Simulation summary

compound, space group, system, theory, remark, result, experiment
orthorhombic Cu2OF2, Fddd, -, r²SCAN+U, -, ΔHf -1.39 eV/atom, -
monoclinic Gd2MoO6, C2/c, -, r²SCAN+U, the magnetic order is undecided, "max. atomic moment 6.84 Bohr magnetons; saturation magnetisation μ_0M_s 0.00 T; lowest energy among non-FM spin configurations, referenced to FM -2 meV per magnetic atom", -
trigonal Ti3NbAl2C2, P3m1, -, the RPA on the bulk modulus (on r²SCAN's orbitals), -, B0 (RPA) 151 GPa, -
monoclinic PbPr2Si2S8, Cc, -, r²SCAN, -, bulk modulus K 44 GPa, -
orthorhombic Y3Ru, Pnma, (021) surface, r²SCAN, perhaps lowered by a distortion, surface energy per unit area 1.12 J/m², -
Ta2AuAl3, P63/mmc, -, r²SCAN, -, modulus of rigidity 111 GPa; Young's modulus 276 GPa, -
baghdadite (Ca3ZrSi2O9), -, -, r²SCAN, -, mean atomic volume 13.0 Å3/atom, volume = 13.05 Å³/atom (diffraction)
monoclinic Y3ONS2, C2/m, -, r²SCAN, -, bulk modulus K 90 GPa, -
hexagonal NaSrAsO4, P6_1, -, r²SCAN, -, ΔHf -2.25 eV/atom, -
tetragonal FeCu, P4/mmm, -, r²SCAN, -, ΔHf 0.13 eV/atom, "FeCu (alloy, Fm-3m): formation enthalpy = 25.99 kJ/mol (DSC heat of decomposition into Fe and Cu)"
pentlandite Co9S8, -, (331) surface, r²SCAN, -, surface energy per unit area 1.10 J/m², -
rhombohedral YZnPO, R-3m, -, HSE, -, mean atomic volume 16.5 Å3/atom, -
Mn2Co21B6, Fm-3m, -, r²SCAN, -, modulus of rigidity 89 GPa; Young's modulus 232 GPa, -
hexagonal DyAuGe, P6_3mc, -, r²SCAN, -, mean atomic volume 20.7 Å3/atom, volume = 20.46 Å³/atom (diffraction)
hexagonal BaAgP, P6_3/mmc, -, r²SCAN+rVV10, -, modulus of rigidity 37 GPa; Young's modulus 93 GPa, -
hexagonal La2Mn3Cu9As7, P-6, (20-21) surface, r²SCAN, -, surface energy per unit area 0.89 J/m², -